formula & space group & case & theory & result & experiment \\
\hline
V$_{3}$N & P6$_{3}$22 & - & r2SCAN & lowest optical-branch frequency at the BZ center (negative for an imaginary mode) 69.04 1/cm & - \\
CaOs$_{2}$Al$_{3}$ & P4/mmm & - & PBEsol & lowest optical-branch frequency at the BZ center (negative for an imaginary mode) 83.23 1/cm & - \\
HfAu$_{2}$ & P6/mmm & - & PBEsol & lowest optical-branch frequency at the BZ center (negative for an imaginary mode) 50.95 1/cm & - \\
Sr$_{2}$Cu$_{2}$SiGe & P-6m2 & - & HISS & lowest optical-branch frequency at the BZ center (negative for an imaginary mode) 74.80 1/cm & - \\
Cd$_{2}$SnGeP$_{4}$ & I-4 & (100) biaxial strain, ε = +1.2% & HSE06 & lowest optical-branch frequency at the BZ center (negative for an imaginary mode) 64.95 1/cm & - \\
Zn2SSe & I-42d & +0.5% biaxial strain in the (110) plane & Stillinger-Weber (force field) & lowest optical-branch frequency at the BZ center (negative for an imaginary mode) 122.5 1/cm & - \\
LaPd$_{4}$Al$_{3}$ & R-3m & - & PET-OMat-S (machine-learned potential) & lowest optical-branch frequency at the BZ center (negative for an imaginary mode) 73.23 1/cm & - \\
Co$_{4}$CuAgAl$_{2}$ & Cmmm & (001) biaxial strain, ε = +4.5% & EAM (force field) & lowest optical-branch frequency at the BZ center (negative for an imaginary mode) 51.56 1/cm & - \\
Zr5TiSn2 & I4/mmm & +1.5% shear strain between [001] and [110] & HSE06 & lowest optical-branch frequency at the BZ center (negative for an imaginary mode) 21.36 1/cm & - \\
wurtzite cadmium telluride & P6$_{3}$mc & - & LDA & lowest optical-branch frequency at the BZ center (negative for an imaginary mode) 24.88 1/cm & - \\
C15 LaCo2 & Fd-3m & - & optB88-vdW & lowest optical-branch frequency at the BZ center (negative for an imaginary mode) 98.26 1/cm & - \\
Ti$_{2}$AgAl$_{3}$ & R-3m & - & HSE06 & lowest optical-branch frequency at the BZ center (negative for an imaginary mode) 93.96 1/cm & - \\
SrMgSb & I4/mmm & - & PBEsol+D3 & lowest optical-branch frequency at the BZ center (negative for an imaginary mode) 62.86 1/cm & - \\
In$_{3}$Al$_{2}$P$_{4}$Sb & R3m & using the In$_{3}$Al$_{2}$As$_{4}$Sb cell parameters & PBEsol & lowest optical-branch frequency at the BZ center (negative for an imaginary mode) 32.97 1/cm & - \\
IrNi2InB & P4/mmm & - & PBEsol & lowest optical-branch frequency at the BZ center (negative for an imaginary mode) 78.64 1/cm; phonon-induced electrical resistivity parallel to the basal plane at 300 K 38.19 micro-ohm cm; c-axis electron-phonon resistivity at 300 K 62.30 micro-ohm cm; λ 0.678; electron mean free path at 300 K 3.600 nm & - \\
GeSn$_{3}$S$_{7}$Se & P3m1 & using the HfSn$_{3}$S$_{7}$Se cell parameters & rVV10 & lowest optical-branch frequency at the BZ center (negative for an imaginary mode) 17.05 1/cm & - \\
YSc$_{3}$In$_{2}$N$_{6}$ & P3m1 & (10-10) biaxial strain, ε = +4.5% & HSE06 & lowest optical-branch frequency at the BZ center (negative for an imaginary mode) 51.67 1/cm & - \\
α-ThSi2-type lanthanum digermanide & - & - & PBEsol & lowest optical-branch frequency at the BZ center (negative for an imaginary mode) 56.15 1/cm & - \\
In3GaP2Sb2 & Pmm2 & - & r2SCAN & lowest optical-branch frequency at the BZ center (negative for an imaginary mode) 36.03 1/cm & - \\
K2NiF4-type strontium orthotitanate & - & - & r2SCAN & lowest optical-branch frequency at the BZ center (negative for an imaginary mode) 118.2 1/cm; Tr(κ$_{L}$)/3 at 300 K 6.689 W/mK; κ$_{L}$ perpendicular to c at 300 K 7.241 W/mK; lattice thermal conductivity κ$_{L}$ along c at 300 K 5.586 W/mK; average κ$_{L}$ at 300 K (isotopically pure) 6.717 W/mK & Sr2TiO4 (I4/mmm): thermal conductivity 2.9 W/(m K) (film, 200 nm, along c, 295 K, time-domain thermoreflectance) \\
rhombohedral tricalcium silicate & R3m & - & PET-OMAD-S+D3(BJ) (machine-learned potential) & lowest optical-branch frequency at the BZ center (negative for an imaginary mode) -47.07 1/cm & - \\
Ba$_{2}$TiPbO$_{6}$ & Fm-3m & - & MACE-MPA-0 (machine-learned potential) & lowest optical-branch frequency at the BZ center (negative for an imaginary mode) 47.31 1/cm & - \\
Ta$_{4}$CoSi & I422 & +1.6% axial strain along [110] at fixed cross-section & r2SCAN & lowest optical-branch frequency at the BZ center (negative for an imaginary mode) 90.27 1/cm & - \\
MgZn$_{4}$S$_{5}$ & I-4m2 & - & PBEsol & lowest optical-branch frequency at the BZ center (negative for an imaginary mode) 60.71 1/cm; average ε$_{∞}$ 5.649; Tr(κ$_{L}$)/3 at 300 K 17.18 W/mK; κ$_{L}$ perpendicular to c at 300 K 19.57 W/mK; average κ$_{L}$ at 300 K (isotopically pure) 18.04 W/mK; long-wavelength index of refraction (isotropic average) 2.377 & - \\